Calculated properties

## indium mononitride (InN), +1.5% (0001) biaxial strain, out-of-plane dimension fixed
DFT-PBEsol results
remark: without LO-TO splitting
highest zone-center phonon: 539 cm⁻¹
experiment: InN (F-43m): highest zone-centre phonon 457 cm⁻¹ (film, Raman scattering)